## GeMg₂P₄Pb [I-4, tetragonal]
DFT-PBEsol results
computed energy band gap: 0.93 eV

## C₈H₁₀FNO [P-1, triclinic]
GW (G0W0 from r2SCAN) results
computed energy band gap: 5.67 eV

## Sr2LuRuO6 [P4/mmm]
DFT-PBEsol results
remark: not the ground state
density of electronic states g(E) within roughly 0.2 eV on either side of the Fermi level: 0.388 states/eV per atom
largest local spin magnetic moment μ_spin: 1.626 Bohr magnetons
lab value: Sr2LuRuO6 (P21/c): ordered moment = 2.1 μB (powder, for Ru, neutron diffraction)

## Ag2Au6GeSb [C2]
DFT-HSE06 results
computed energy band gap: 0.00 eV